First-principles data

When Fe$_{2}$PtPd [Pmmm, orthorhombic] is calculated with DFT-PBE (remark: doubtful), the average Fermi velocity is 4.156 10⁵ m/s.

We ran optB88-vdW on Pb2SnSe3 [Fmmm] (remark: doubtful: it includes the strain energy of another functional's geometry) and found that its ΔE relative to the P2/m configuration is 2.339 meV/atom.

When Ga$_{6}$SbBi$_{5}$ [Cm, monoclinic] is calculated with rev-vdW-DF2 (remark: doubtful), the electronic density of states near the Fermi level (within about 0.4 eV) is 0.104 states/eV per atom.

When TiTaO4 [I-4m2] is calculated with DFT-r2SCAN, the electronic density of states near the Fermi level (within about 0.2 eV) is 0.406 states/eV per atom, the spin polarization ratio near the Fermi energy is 83.72 % and the largest atomic spin magnetic moment is 0.540 μ_B.

When a sheet of InGaSe$_{2}$ (biaxial in-plane strain ε = +4.8%) is calculated with rSCAN, the CBM depth below vacuum is 4.98 eV.

We ran DFT-PBE on Ti$_{2}$ZrMoSi$_{4}$ [Pm, monoclinic] (ε_[100] = +1.2%, uniaxial) and found that its volume is 15.5 A^3/atom.

When unstrained NbFe2 (C14, P63/mmc) is measured, a = 4.83, c = 7.89 Å. We ran DFT-PBEsol on C14 Laves phase NbFe$_{2}$ [P6$_{3}$/mmc, hexagonal] ((0001) in-plane biaxial strain of -1.5%) (remark: doubtful) and found that its a-axis lattice constant is 4.645 Å, its length of lattice vector c is 7.841 Å, its D$_{calc}$ is 9.274 g/cc, its average nearest-neighbour interatomic distance is 2.445 Å, its minimum first-shell coordination distance d$_{min}$ of Fe is 2.271 Å and its longest center-to-vertex distance in the Fe coordination polyhedron is 2.392 Å.

We ran DFT-PBEsol on a sheet of VMoSeTe3 (+2.4% biaxial strain in its plane) and found that its magnetic moment is 0.11 Bohr magnetons per atom.

In the lab, Na (bcc, Im-3m) shows a band gap of 0 eV (a metal, no gap). We ran RPBE on Na (sodium) [P6$_{3}$/mmc, hexagonal] and found that its computed energy gap is 0.00 eV.

We ran DFT-PBEsol on Ba$_{2}$ZrTiO$_{6}$ [Amm2, orthorhombic] ((001) in-plane biaxial strain of +1%) and found that its longest center-to-vertex distance in the O coordination polyhedron is 2.133 Å and its out-of-plane strain normal to (001) is -0.651 %.

When PdPt3Si4 [Amm2] (+2% uniaxial strain along [010], other dimensions held) is calculated with DFT-PBE (remark: doubtful), the electronic density of states near the Fermi level (within about 0.2 eV) is 0.148 states/eV per atom.

We ran DFT-PBEsol on VRuSi [P31m, trigonal] (keeping the WRuSi lattice) and found that its spin polarization ratio near the Fermi energy is 34.26 % and its largest atomic spin magnetic moment is 0.453 μ_B.

We ran DFT-PBE on HfTiSi$_{2}$ [Cmmm, orthorhombic] (remark: doubtful) and found that its average Fermi velocity is 3.777 10⁵ m/s.

When SrCaO$_{2}$ [P$\bar{6}$m2, hexagonal] (ε_[1$\bar{1}$00] = -1%, uniaxial) is calculated with rigid-ion Morse (force field), the E$_{strained}$ − E$_{unstrained}$ is 0.501 meV/atom and the tension-positive uniaxial stress is -1.038 GPa.

We ran LAK on ZrScInC [P$\bar{6}$m2, hexagonal] (remark: doubtful: it includes the strain energy of another functional's geometry) and found that its formation energy from the elements is -0.69 eV per atom.

In the lab, HfN (Fm-3m) shows a C44 of 150 GPa (295 K, neutron scattering), a Poisson's ratio of 0.25 (cubic) and a Debye temperature of 421 K (B1, calorimetric, computed per mole of metal atoms, not per mole of all atoms, low-temperature specific heat). We ran DFT-r2SCAN on rock-salt HfN [Fm-3m] and found that its C$_{44}$ is 130.4 GPa, its VRH Poisson's ratio is 0.255, its longitudinal sound speed in the polycrystalline material is 6.109 km/s, its polycrystalline transverse sound velocity is 3.503 km/s and its Θ$_{D}$ (elastic) is 513.5 K.

When Bi2RuAlO6 [Pmm2] is calculated with DFT-PBE, the electronic density of states near the Fermi level (within about 0.2 eV) is 0.266 states/eV per atom, the spin polarization ratio near the Fermi energy is -64.08 % and the largest atomic spin magnetic moment is 0.805 μ_B.

When TaMoCSi [R3m, rhombohedral] ((0001) in-plane biaxial strain of +1.6%) is calculated with MS2, the electronic density of states near the Fermi level (within about 0.2 eV) is 0.778 states/eV per atom and the average Fermi velocity is 3.703 10⁵ m/s.

When SnGeTe$_{2}$ [Pmn2$_{1}$, orthorhombic] is calculated with rVV10, the volume is 32.0 A^3/atom.

We ran DFT-PBEsol on Ta$_{2}$VN$_{3}$ [P$\bar{6}$, hexagonal] (ε_[1$\bar{1}$00] = +1.6%, uniaxial) and found that its volume is 10.6 A^3/atom.

When unstrained GaP (F-43m) is measured, the shear modulus is 55.3 GPa (isotropic average of measured elastic constants). When unstrained GaP (zincblende, F-43m) is measured, the Young's modulus is 142.9 GPa (isotropic polycrystal average). When GaP (gallium(III) phosphide) [P6$_{3}$mc, hexagonal] (keeping the GaAs lattice) is calculated with PET-MAD-S 1.6+D3(BJ) (machine-learned potential), the VRH shear modulus G is 45.66 GPa, the Young's modulus (Voigt–Reuss–Hill average) is 104.7 GPa, the C$_{11}$ is 115.9 GPa, the C$_{12}$ is 22.62 GPa, the C$_{13}$ is 9.44 GPa and the C$_{33}$ is 129.0 GPa.

When FeGa$_{2}$Te$_{4}$ [P$\bar{4}$2m, tetragonal] ((001) in-plane biaxial strain of -1%) is calculated with DFT (LDA), the electronic density of states near the Fermi level (within about 0.4 eV) is 0.477 states/eV per atom and the largest atomic spin magnetic moment is 2.931 μ_B.

We ran PET-MAD-S 1.6 (machine-learned potential) on ReSeTe [Pm, monoclinic] (remark: doubtful: it includes the strain energy of another functional's geometry) and found that its formation energy from the elements is -0.14 eV per atom.

When MgZn$_{3}$S$_{2}$Se$_{2}$ [P3m1, trigonal] is calculated with DFT-PBEsol, the minimum optical phonon frequency ω$_{min}$ at the Γ point (imaginary modes negative) is 43.35 cm^-1.